First-principles data

BiNbO4 (space group Cmc21); DFT-LDA; volume 13 Å3/atom [measured: BiNbO4 (P-1): volume = 13.55 Å³/atom (diffraction)]
YSF (space group C2/m); r²SCAN; volume 19 Å3/atom [measured: YSF (P63/mmc): volume = 19.88 Å³/atom (diffraction)]